First-principles data

Crystal	Space group	System	observed	Theory	Remark	Result
platinum	-	neutral interstitial hydrogen atom (Hᵢ), 27-site supercell	-	r2SCAN	-	DOS near E_F (about ±0.4 eV) 1.414 states/eV per atom
(100)-oriented TaVO₄ surface	Cmmm	13.1 Å thin film	-	vdW-DF	doubtful: it includes the strain energy of another functional's geometry	E_surf 1.01 J m-2
PtO2	P63mc	sheet, 2 layers	-	MACE-MPA-0+D3(BJ) (machine-learned potential)	-	energy of cleavage 0.73 J m-2
antimony(III) selenide	Pnma	2D sheet, layer number N = 1	Sb2Se3 (orthorhombic, Pbnm setting, Pnma): ionisation energy = 5.13 eV ((100) face, XPS valence band edge and secondary electron cut-off)	RPBE+D3	-	ionization potential (IP) 4.87 eV